Within r²SCAN+SOC, intermetallic Ti2VMo2 (#166) is found to have a density of states within about 0.2 eV of the Fermi level of 1.234 states/eV per atom.
intermetallic CrAu5 (#47) was studied in r2SCAN, where its volume equals 17.2 Å³/atom.
Rh (#194) was studied in r2SCAN, where its density of states within about 0.2 eV of the Fermi level equals 1.440 states/eV per atom, its mean Fermi velocity equals 4.296 10⁵ m/s, its Drude plasma energy (mean over directions) equals 8.292 eV, its Drude plasma energy (in the basal plane) equals 8.211 eV, its Drude plasma energy (along c) equals 8.450 eV and its resistivity times mean free path, ρλ (mean over directions) equals 4.005 10⁻¹⁶ Ω m². As measured, Rh (Fm-3m) has a plasma energy of 4.16 eV (from infrared Drude fit, optical) and a product of resistivity and mean free path of 4.5 10⁻¹⁶ Ω m² (film, by Fuchs' model, Fuchs-Sondheimer fit of resistivity against thickness).
Within mTASK, Cd2Hg2SSe3 (P3m1) is found to have a mean electron effective mass of 0.08 m_e.
Pb2 S1 Se2 Zn1 (#164) was studied in PBEsol, where its density of states within about 0.2 eV of the Fermi level equals 0.019 states/eV per atom, its shear modulus (Hill average) equals 18.02 GPa, its Young's modulus (Hill average) equals 49.41 GPa, its elastic constant C11 equals 80.05 GPa, its elastic constant C12 equals 57.06 GPa and its elastic constant C13 equals 50.82 GPa.
Within LAK, ordered GaAl0.5In0.5NAs (#6) (remark: doubtful: it includes the strain energy of another functional's geometry) is found to have an energy of mixing from GaAlNAs and GaInNAs in the Pmn21 structure of 11.00 meV/atom.
ordered TiPtGe0.5Sn0.5 (#160) was studied in PET-MAD-S 1.6 (machine-learned potential), where its formation energy equals -0.94 eV/atom.
Within PET-OMAD-S (machine-learned potential), Cd1 Pb3 S1 Te3 (#38) is found to have a lowest optical phonon at the zone centre (negative if imaginary) of 24.68 cm⁻¹, a mean lattice thermal conductivity at 300 K of 1.005 W/(m K) and a mean lattice thermal conductivity at 300 K with a single isotope of each element of 1.009 W/(m K).
Within PBEsol, Zr4GaZnC2 (zirconium gallium zinc carbide) (#187) is found to have a volume of 16.6 Å³/atom.
Within PBEsol, SrPtMg2Si (strontium platinum magnesium silicide) (#107) is found to have a resistivity times mean free path, ρλ (in the basal plane) of 24.76 10⁻¹⁶ Ω m², a resistivity times mean free path, ρλ (along c) of 10.53 10⁻¹⁶ Ω m², a Poisson's ratio (Hill average) of 0.303, a longitudinal speed of sound in a polycrystal of 4.319 km/s, a transverse speed of sound in a polycrystal of 2.296 km/s and an elastic Debye temperature of 273.6 K.
Within optB88-vdW, ZnO (zinc oxide) is found to have a volume of 12.1 Å³/atom. When it is measured, the volume is 11.80 Å³/atom (diffraction).
Within PET-OMat-S (machine-learned potential), NbCoSi (niobium cobalt silicide) (#216) is found to have a lowest optical phonon at the zone centre (negative if imaginary) of 275.9 cm⁻¹, a mean lattice thermal conductivity at 300 K of 30.42 W/(m K) and a mean lattice thermal conductivity at 300 K with a single isotope of each element of 30.60 W/(m K).
α-VIr (#65) (-1.5% uniaxial deformation along [100], cell otherwise fixed) was studied in PBEsol, where its lowest optical phonon at the zone centre (negative if imaginary) equals 124.7 cm⁻¹.
Within r²SCAN-L, CaAuRuSi2 (I-4m2) is found to have a formation energy of -0.49 eV/atom.
Within LDA, rock-salt PbSe (Fm-3m) (-3.6% uniaxial strain along [111]) is found to have an energy relative to the unstrained cell of 5.499 meV/atom and a uniaxial stress, positive in tension of -1.674 GPa.
Cu2Zn3 (R-3m) was studied in PET-MAD-S 1.6 (machine-learned potential), where its lowest optical phonon at the zone centre (negative if imaginary) equals 99.29 cm⁻¹.
N3 Sb2 Ta1 (#123) was studied in MS1, where its density of states within about 0.2 eV of the Fermi level equals 0.428 states/eV per atom.
Within HSE06+D3(BJ), Al3 Ga3 S3 Se1 Te2 (#157) is found to have a volume of 24.0 Å³/atom.
Within PET-OMat-S (machine-learned potential), intermetallic Pt2Pd2Mg (#71) (lattice fixed to that of Pt2Pd2Zn) is found to have a lowest optical phonon at the zone centre (negative if imaginary) of 65.91 cm⁻¹.
Cs3K2AuSb2 (cesium potassium gold antimonide) (#166) (+2.4% biaxial strain in (0001), no Poisson relaxation) was studied in RS-DDH, where its calculated band gap equals 1.65 eV.
ZrTiSnS6 (Cm) was studied in optB88-vdW, where its formation energy equals -1.27 eV/atom.
W7Ag (C2/m) was studied in r2SCAN, where its formation energy equals 0.32 eV/atom.
ZnPInS4 (Imma) was studied in r2SCAN, where its hole mass (harmonic mean over directions) equals 0.686 m_e.
Within PET-MAD-S 1.6 (machine-learned potential), SrSn4Se5 (Immm) (remark: without LO-TO splitting) is found to have a highest zone-center phonon frequency of 179 cm-1.